Simulation summary

We ran r²SCAN on Ir8ZnAl7 (space group Pm-3m) and found that its calculated VBM–CBM gap is 0.00 eV.

We ran HSE06 on Na₂AgAlAs₂ (space group Ibam) and found that its highest Γ-point phonon frequency without LO–TO splitting (HSE06) is 356 cm^-1, its maximum IR mode intensity calculated with HSE06 is 507 km/mol per formula unit, its total IR intensity per unit volume (HSE06) is 11.52 km/mol per Å³, its fraction of the total IR intensity in the strongest line (HSE06) is 34 % and its position of the strongest IR peak (HSE06) is 264 cm^-1.

We ran HSE06 on lutetium niobate (space group I4₁/amd) and found that its clamped-ion dielectric permittivity ε(∞) is 3.65, its frequency of the softest optical mode at the Brillouin-zone center is 71 cm^-1 and its wavenumber of the highest vibrational mode at the Brillouin zone center with TO–LO splitting is 933 cm^-1.

When BaBi₂O₄ (space group C2/m) is calculated with HSE06, the calculated Eg^dir is 3.74 eV and the calculated band gap in the presence of spin-orbit coupling is 3.57 eV.

When the (101̄1) surface of benitoite-type BaSi₄O₉ is calculated with r²SCAN (remark: perhaps lowered by a distortion), the E_surf is 1.47 J/m^2.

We ran r²SCAN on the (100) surface of strontium indate (space group Fd3̄m) and found that its E_surf is 0.91 J/m^2.

We ran Boltzmann transport at a constant relaxation time (r²SCAN's bands fitted to HSE06's, with spin-orbit coupling) on BaS2 (space group Cmce) (temperature: 600, bands: hse06, doping: 21) and found that its S (p-type, 10²¹ cm⁻³, 600 K, constant τ) is 185 μV/K, its conductivity effective mass m*c at 600 K for a hole concentration of 10²¹ cm⁻³ is 1.54 m_e, its Fermi surface complexity factor at a hole concentration of 10²¹ cm⁻³ and 600 K is 4.5, its maximum p-type power factor at 600 K (τ = 10 fs) is 62.5 μW/(cm K²), its p-type PF_max (best axis, 600 K, τ = 10 fs) is 80.0 μW/(cm K²) and its peak σS² along the most favourable axis relative to σS² along the least favourable axis at equal p-type doping (600 K) is 1.8.

We ran r²SCAN+rVV10 on Zr₃Ag (space group Pm3̄m) and found that its density ρ is 7.54 g cm⁻³, its cohesive energy is 5.21 eV atom⁻¹ and its total DOS at the Fermi energy is 1.534 per eV per atom.

We ran HSE06 on Li₂CuTaSe₄ (space group P4̄2m) (remark: without LO-TO splitting) and found that its highest phonon wavenumber at q = 0 (without LO–TO splitting) is 385 cm^-1.

We ran r²SCAN on LiMgGa₂ (space group P4₂/mnm) and found that its photon-energy span of the hyperbolic band is 0.00 eV, its C* value in CIELAB colour space is 3, its L* is 89, its a* is 1, its CIE 1976 colour parameter b* is 3 and its lowest of the three principal plasma energies is 5.64 eV.

We ran Boltzmann equation in r²SCAN, with Ga's mass set to 27 on Ga₃Al₅O₁₂ (space group R3) (temperature: 300, mass of: Ga, mass: 27.0) and found that its off-diagonal share of the phonon thermal conductivity at 300 K from r2SCAN Boltzmann transport with one atomic species assigned a different mass is 5.31 %, its 4-phonon to total scattering rate ratio τ_4ph⁻¹/τ_tot⁻¹ for heat-carrying modes with one element's mass rescaled (phonon BTE, r2SCAN, 300 K) is 3.1 %, its phonon MFP at 50% κL accumulation at 300 K from the r2SCAN BTE with the atomic mass of one element modified is 45.0 nm, its κL along a at 300 K (BTE, r2SCAN, one element's mass modified) is 20.26 W m⁻¹ K⁻¹, its b-axis lattice thermal conductivity at 300 K (BTE, r2SCAN) with the atomic mass of one element changed is 20.26 W m⁻¹ K⁻¹ and its phonon thermal conductivity in the c direction at 300 K from the BTE with r2SCAN force constants and one element assigned a different mass is 23.42 W m⁻¹ K⁻¹.

We ran PBEsol on BaCdSiS₄ (space group Ama2) and found that its bulk elastic modulus is 37 GPa.

We ran HSE06 on NaCaTi₃NbV₂Co₆Sb₈ (space group Pm) and found that its calculated VBM–CBM gap is 0.25 eV.

We ran PBEsol on ScNbN (space group P4/mmm) and found that its density ρ is 6.18 g cm⁻³, its energy above the lowest-energy combination of other phases is 95 meV atom⁻¹ and its total DOS at the Fermi energy is 0.63 per eV per atom.

When ScSe (space group P63/mmc) (spin-orbit: if heavy) is calculated with r²SCAN, the r2SCAN electron-phonon resistivity at 300 K in the lowest-resistivity direction, including any SOC correction is 23.27 uOhm cm, the resistivity anisotropy ρ_max/ρ_min (r2SCAN, with any spin-orbit correction) is 1.94, the ρph(77 K) from Ziman's resistivity formula is 4.77 uOhm cm, the d ln ρe-ph/dT at T = 300 K (r2SCAN, SOC-corrected where applicable) is 0.369 % per K, the electron Drude lifetime τD at T = 300 K from r2SCAN, with spin–orbit correction if any is 11.1 fs and the unscreened plasma frequency (r2SCAN, spin-orbit corrected where applicable) is 3.59 eV.

When magnesium peroxide (space group P6̄m2) is calculated with r²SCAN, the net magnetic moment μ is 0.00 μB/atom.

We ran PBEsol on ScTi₃N₄ (space group Pm3̄m) and found that its ρel-ph (T = 300 K, lowest-resistivity direction) is 15.50 uOhm cm, its electrical resistivity anisotropy ratio (max/min) is 1.00, its ρph(77 K) from Ziman's resistivity formula is 1.07 uOhm cm, its phonon-limited (1/ρ)(dρ/dT) at T = 300 K is 0.446 % per K, its Drude relaxation time at 300 K is 6.7 fs and its unscreened plasma energy ħω_p calculated with the PBEsol functional is 6.88 eV. As measured, Ti0.75Sc0.25N (alloy, Fm-3m) has a plasma energy of 6.7 eV (film, spectroscopic ellipsometry).

When beta-Y2Si2O7 (space group C2/m) (temperature: 300) is calculated with HSE06, the BTE-predicted c-direction phonon thermal conductivity κph at 300 K in HSE06 is 9.26 W m⁻¹ K⁻¹. When it is measured, the thermal conductivity is 6.3 W/(m K) (polycrystal, 295 K, steady-state thermoreflectance).

We ran r²SCAN+rVV10 on Ta₂W₃GeSi₉ (space group I4mm) and found that its formation energy per atom is -0.33 eV atom⁻¹.

We ran r²SCAN, for its lowest face on Mg₂NbO₂F₃ (space group Pmn2₁) and found that its surface energy γ is 0.59 J/m^2.

When NH4Na2Tl3Be2InAlF14 (space group P1) is calculated with r²SCAN+rVV10, the modulus of elasticity in shear is 13 GPa and the Young's modulus of elasticity is 35 GPa.

When BaSrCeO₄ (space group Pmc2₁) is calculated with HSE06 (remark: with a line 81% as strong at 317 cm⁻¹), the position of the strongest IR peak (HSE06) is 217 cm^-1.

We ran strained cells' stresses (r²SCAN) on TlW₃Re₃Se₈ (space group R3) (temperature: 900, bands: hse06, carriers: electrons, doping: 19) and found that its P-wave modulus M as provided to AMSET is 104 GPa.

We ran r²SCAN on fluorite-type barium bromide (space group Fm3̄m) and found that its electron DOS mass is 0.95 m_e, its hole density-of-states effective mass is 3.76 m_e, its minimum energy separation to the next conduction band for states near the CBM is 0.30 eV, its m*e along the lightest axis is 0.65 m_e, its maximum directional electron effective mass is 0.65 m_e and its energy separation between the CBM and the opposite-spin conduction band edge is 0.00 eV.